Simulation summary

HSE06 predicts that rock-salt SrTe has a computed E_gap of 2.49 eV. Measurements on it find a smallest direct gap of 3.6 eV (optical spectroscopy).
r2SCAN+rVV10 gives As2O5Zr in No. 1 a computed minimum direct energy gap of 3.19 eV.
r²SCAN predicts that LaNbO3 in No. 127 has a net magnetic moment μ of 0.00 μ_B/atom.
r²SCAN gives CuNi3O6 in No. 65 a ΔHf of -0.94 eV atom⁻¹.
HSE06 predicts that Ag2SnTe3 in Fddd has a computed E_gap of 0.00 eV. In the lab, Ag2SnTe3 (phase not stated) shows a band gap of 0.08 eV (electrical).
r²SCAN predicts that GaN5Y4 in No. 63 has a ΔHf of -1.51 eV atom⁻¹.
r2SCAN+rVV10 gives LaNiS5Y in No. 12 (remark: the magnetic order is undecided) a net magnetic moment μ of 0.00 μ_B/atom.
r²SCAN gives Ca2NiAg in C2/m a net magnetic moment μ of 0.00 μ_B/atom.
r²SCAN predicts that CoNi7 in Im-3m has a net magnetic moment μ of 0.79 μ_B/atom.
r2SCAN+rVV10 gives GaLaMgTe4 in No. 62 a ΔHf of -1.03 eV atom⁻¹.
r²SCAN predicts that Au2HfO5 in No. 1 has a computed minimum direct energy gap of 1.58 eV.
r²SCAN predicts that B4GaMo2V in No. 47 has a density of 7.51 g/cc, an energy relative to competing phases of 70 meV/atom, a cohesive energy of 5.93 eV atom⁻¹ and a density of states at the Fermi level of 0.33 per eV per atom.
r2SCAN+rVV10 gives P2RhW3 in No. 11 a ΔHf of -0.21 eV atom⁻¹.
r²SCAN gives ZrFeCo4Al2 in P4/mmm (remark: the magnetic order is undecided) a net magnetic moment μ of 0.75 μ_B/atom.
r2SCAN+rVV10 predicts that Au4Bi2S in No. 12 has a ΔHf of -0.06 eV atom⁻¹.
r²SCAN gives clinopyroxene CaGe2NiO6 (11-1) a surface energy per unit area of 1.13 J m⁻².